DFT results

## orthorhombic SrFe$_2$O$_3$(100) surface [Cmmm], 7.7 Å thick
revPBE results
electron work function: 2.50 eV

## tetragonal RhPtAl$_2$(110) surface [P4/mmm], 4.4 Å thick
DFT-PBEsol results
electron work function: 4.96 eV

## rock-salt ZrN [Fm-3m], (001) surface, 9.1 Å film
rev-vdW-DF2 results
electron work function: 2.61 eV
lab value: ZrN (Fm-3m): work function 3.9 eV

## D022 TiAl$_3$(100) surface, 5.7 Å thick
RPBE results
electron work function: 4.28 eV

## tetragonal CuSnO$_2$ [P4mm], two-dimensional (2D) nanosheet, 3-layer
rev-vdW-DF2 results
remark: doubtful
electron work function: 5.28 eV

## monoclinic PtNi$_2$(001) surface [P2/m], 18.8 Å thick
vdW-DF-cx results
electron work function: 5.37 eV

## Ta2SnSe6 [C2/m], sheet, 2 layers
PBE+D3(BJ) results
electron work function: 5.16 eV

## Au(111) surface, 11.8 Å thick
PBEsol+D3(BJ) results
electron work function: 5.30 eV
lab value: work function 5.31 eV (fcc, (111) face)

## Nb2C [P-3m1], (11-20) surface, 7.8 Å film
DFT-PBE results
electron work function: 3.40 eV

## rock-salt HfC(001) surface [Fm$\bar{3}$m], 18.4 Å thick
DFT-PBE results
electron work function: 4.04 eV
lab value: HfC (Fm-3m): work function 3.4 eV

## MoSSe, $\mathrm{Bi_{Mo}}$ (next to 4 S and 2 Se) in a sheet, Bi doping level: 12.5%
DFT (r2SCAN) results
electron work function: 5.48 eV

## orthorhombic Ta$_2$NbC$_3$(010) surface [Immm], 4.5 Å thick
DFT-PBE results
electron work function: 3.30 eV

## trigonal TiMoC(11$\bar{2}$0) surface [P3m1], 6.0 Å thick
DFT-PBE results
electron work function: 3.52 eV

## Te, film, in (0001) orientation,, slab thickness of about 14 Å
hybrid DFT (HSE06) results
electron work function: 4.89 eV

## YMnAl, film, in (100) orientation,, about 10 Å thick, orientation given in the ordered crystal's axes, with gallium in place of the outermost aluminum
DFT-PBE results
electron work function: 3.65 eV

## AgAl, (11-20) film, about 9 Å thick, with In for the outermost Al
DFT-PBE results
electron work function: 3.92 eV

## tetragonal VNbC$_2$(110) surface [P4/mmm], 6.5 Å thick
DFT-PBEsol results
electron work function: 3.86 eV

## hexagonal HfMnGe(10$\bar{1}$0) surface [P$\bar{6}$2m], 22.6 Å thick
DFT (r2SCAN) results
remark: doubtful
electron work function: 3.65 eV

## HfSe$_2$, neutral $\mathrm{V_{Hf}}$ in a sheet, biaxial strain ε$_∥$ = +1%, cell size 36 atoms
DFT-PBEsol results
electron work function: 6.01 eV

## tetragonal VNbO$_4$(100) surface [I$\bar{4}$m2], 3.9 Å thick
DFT-PBEsol results
electron work function: 4.62 eV

## rhombohedral Au$_2$InSnBi$_2$(11$\bar{2}$0) surface [R3m], 9.4 Å thick
DFT-PBEsol results
electron work function: 4.29 eV

## MnFePtGa [F-43m], (110) surface, 4.2 Å film
DFT-PBEsol results
electron work function: 4.34 eV

## TiWAgCu2 [I4mm], (110) surface, 7.7 Å film
DFT-PBEsol results
electron work function: 4.27 eV

## HfMoCN [P3m1], (11-20) surface, 7.4 Å film
DFT (LDA) results
electron work function: 3.90 eV

## monoclinic IrPtGeSi(010) surface [P2$_1$/m], 5.4 Å thick
DFT-PBEsol results
electron work function: 4.79 eV

## monoclinic ordered Ge$_{0.25}$Si$_{0.75}$(100) surface [C2], hydrogen-terminated film, 13.5 Å thick
DFT-PBEsol results
electron work function: 4.15 eV

## hafnium niobium oxide HfNbO4 [Pmmn, #59], (100) surface plane, film 3.6 angstroms in thickness
DFT-PBE results
electron work function: 3.38 eV

## NbW2S6, sheet
DFT-PBEsol results
electron work function: 5.81 eV

## cubic Ni$_2$Si(110) surface [Fm$\bar{3}$m], 13.2 Å thick
DFT (r2SCAN) results
electron work function: 4.93 eV
lab value: Ni2Si (Pnma): work function 4.9 eV

## orthorhombic ordered NiGe$_{0.5}$Si$_{0.5}$(110) surface [Pmm2], 4.5 Å thick
DFT-PBEsol results
electron work function: 4.86 eV

## hexagonal TaSe$_2$ [P6$_3$/mmc], two-dimensional (2D) nanosheet, 3-layer
DFT (LDA) results
electron work function: 5.70 eV
lab value: TaSe2 (P63/mmc): work function 5.5 eV (film, 4 layers, in-situ ultraviolet photoemission)

## monoclinic Sc$_2$AlN$_3$(010) surface [C2/c], 4.6 Å thick
DFT-PBEsol results
electron work function: 3.55 eV